With HSE06@PBE, we obtain for orthorhombic SnS in Pnma a calculated minimum direct band gap of 1.284 eV. Experiment gives it a smallest direct gap of 1.3 eV (alpha-SnS, orthorhombic Pnma, single crystal, 300 K, spectroscopic ellipsometry).
With HSE06@PBE, we obtain for the (100) surface of InGaPAs in Pmn21 (8.3 Å film) a calculated minimum direct band gap of 1.821 eV.
With DFT (PBEsol), we obtain for the monoclinic Ga<sub>3</sub>As<sub>2</sub>Sb(100) surface in C2 (12.4 Å thick film) a calculated minimum direct band gap of 0.659 eV.
Calculations on low cristobalite (SiO<sub>2</sub>) with vdW-DF-cx yield a calculated minimum direct band gap of 5.492 eV. In experiments on SiO2 (P42/mnm), the optical gap is 8.75 eV (single crystal, 290 K, optical absorption threshold).
Calculations on the orthorhombic ZrHfO<sub>4</sub>(010) surface in Pmmn (7.1 Å thick film) with HSE06@PBE yield a calculated minimum direct band gap of 5.519 eV.
Calculations on the tetragonal Cs<sub>2</sub>TiBrICl<sub>4</sub>(100) surface in I4mm (14.8 Å thick film) with DFT (PBE) yield a calculated minimum direct band gap of 1.348 eV.
With SCAN, we obtain for the rock salt KCl(110) surface in Fm-3m (13.5 Å thick film) a calculated minimum direct band gap of 5.059 eV. As measured, bulk KCl (rock-salt, Fm-3m) has a band gap of 8.5 eV (approximate).
With DFT (PBE), we obtain for monoclinic Ge<sub>2</sub>STe in Cm a calculated minimum direct band gap of 0.701 eV.